Formula & Symmetry & System & Functional & Remark & Result & measured \\
\hline
TaNbMoP3 & Amm2 & - & DFT-PBEsol & - & density 8.495 g cm⁻³; nearest-neighbor distance averaged over all atoms 2.487 angstrom; lattice parameter a 3.265 angstrom; b-axis length 3.257 angstrom; c-axis length 17.01 angstrom; mean distance d$_{avg}$ of the 6 nearest atoms from the Nb site 2.508 angstrom & - \\
GeS & - & 2D slab, under an in-plane biaxial strain of -2.4% & revPBE & - & directionally averaged hole effective mass (harmonic mean) 0.713 mₑ; energy relative to the unstrained structure 6.830 meV atom⁻¹; average in-plane stress σ$_{2D}$ (+ tensile, − compressive) -1.018 N/m & - \\
CO$_{2}$ & I$\bar{4}$m2 & - & DFT-PBE & - & calculated E$_{g}$ 7.61 eV & - \\
platinum palladium nickel germanide PtPdNi$_{2}$Ge$_{4}$ & Pm & - & PET-OMat-S (machine-learned potential) & - & formation energy -0.37 eV per atom & - \\
AsBInN & P3m1 & - & DFT-PBEsol & - & lowest Γ-point phonon frequency excluding acoustic modes (imaginary reported as negative) 91.73 cm^-1 & - \\
TaIrTe4 & Pmn21 & +2% biaxial strain in the (001) plane & r2SCAN+D3(BJ) & - & lattice parameter a 3.858 angstrom; b-axis length 12.80 angstrom; c-axis length 13.08 angstrom; density 9.082 g cm⁻³; nearest-neighbor distance averaged over all atoms 2.692 angstrom; shortest Te–X distance (X in the first shell) 2.640 angstrom & TaIrTe4 (layered orthorhombic Pmn2_1, Pmn21): a = 3.77 Å (on the paper's own axes) \\
Mo$_{2}$SSe$_{3}$ & P$\bar{6}$m2 & -1.5% equibiaxial strain in (0001), other strain components zero & MACE-MPA-0+D3(BJ) (machine-learned potential) & - & energy relative to the unstrained structure 7.301 meV atom⁻¹; mean in-plane stress σ$_{∥}$ (positive = tensile) -4.136 GPa & - \\
Li2Ag4ZnPb & R-3m & -2.4% biaxial strain in the (0001) plane & PET-OMat-S (machine-learned potential) & - & average volume per atom 17.6 Å^3/atom & - \\
ruthenium iron silicide RuFe$_{3}$Si$_{4}$ & R3 & (0001)-plane biaxial strain: +0.5% & PET-OMat-S (machine-learned potential) & - & average volume per atom 11.7 Å^3/atom & - \\
ZnWF6 & R-3 & - & DFT-PBE & - & electronic density of states near the Fermi level (within about 0.2 eV) 1.717 states/eV per atom & - \\
zinc blende AlAs & - & (001)-plane biaxial strain: +1.5% & GW (G0W0 from PBE) & - & calculated E$_{g}$ 1.88 eV & unstrained AlAs (zinc blende, F-43m): band gap = 2.1 eV (photoresponse of surface barrier contact) \\
Na3HF2 & C2/m & +0.8% uniaxial strain along [100] & HSE06@PBE & - & calculated E$_{g}$ 5.33 eV & - \\
ferroelectric LiNbO$_{3}$ & R3c & (10$\bar{1}$0)-plane biaxial strain: -1% & DFT (LDA) & - & energy relative to the unstrained structure 1.746 meV atom⁻¹; mean in-plane stress σ$_{∥}$ (positive = tensile) -2.788 GPa & - \\
indium gallium aluminum arsenide InGa$_{2}$AlAs$_{4}$ & Cm & - & HSE06@PBE & - & calculated min. direct gap 1.083 eV & - \\
iron cobalt boride FeCoB & Fmmm & [010]–[100] shear strain: +1.5% & DFT-PBEsol & - & nearest-neighbor distance averaged over all atoms 2.100 angstrom; shortest Fe–X distance (X in the first shell) 2.138 angstrom; longest Fe–neighbour distance in the first coordination sphere 2.656 angstrom & - \\
Ni4GeSn & P-6m2 & at 5 GPa & DFT (r2SCAN) & - & calculated E$_{g}$ 0.00 eV & - \\
hafnium sulfide HfS$_{2}$ & - & 2D slab & hybrid DFT (HSE06) & - & calculated min. direct gap 2.986 eV & - \\
Se$_{3}$TeTiW & - & 2D slab, under an in-plane biaxial strain of +0.75% & DFT-PBE & doubtful & workfunction 5.47 eV & - \\
tantalum molybdenum chromium nitride Ta$_{3}$Mo$_{2}$CrN$_{6}$ & P3m1 & (0001)-plane biaxial strain: -0.5% & DFT (r2SCAN) & - & electronic density of states near the Fermi level (within about 0.4 eV) 0.413 states/eV per atom & - \\
barium zirconium hafnium oxide Ba$_{2}$ZrHfO$_{6}$ & P4/mmm & - & DFT-PBE & - & formation energy -3.34 eV per atom & - \\
Ta-Nb-Co compound TaNbCo$_{4}$ & R$\bar{3}$m & (0001)-plane biaxial strain: +3% & DFT-PBEsol & - & lattice parameter a 4.833 angstrom; c-axis length 22.54 angstrom; density 11.13 g cm⁻³; nearest-neighbor distance averaged over all atoms 2.463 angstrom; shortest Nb–X distance (X in the first shell) 2.720 angstrom; longest Nb–neighbour distance in the first coordination sphere 2.930 angstrom & - \\
cubic CaF$_{2}$ & - & - & PBEsol+D3(BJ) & - & average volume per atom 13.0 Å^3/atom & volume = 13.59 Å³/atom (298 K, diffraction) \\
tungsten molybdenum oxide W$_{3}$MoO$_{12}$ & P4 & +2% equibiaxial strain in (001), other strain components zero & DFT-PBEsol & - & nearest-neighbor distance averaged over all atoms 1.831 angstrom; shortest Mo–X distance (X in the first shell) 1.736 angstrom; longest Mo–neighbour distance in the first coordination sphere 1.901 angstrom & - \\
scandium indium aluminum nitride Sc$_{2}$In$_{2}$AlN$_{5}$ & R3m & - & rev-vdW-DF2 & - & calculated E$_{g}$ 0.97 eV & - \\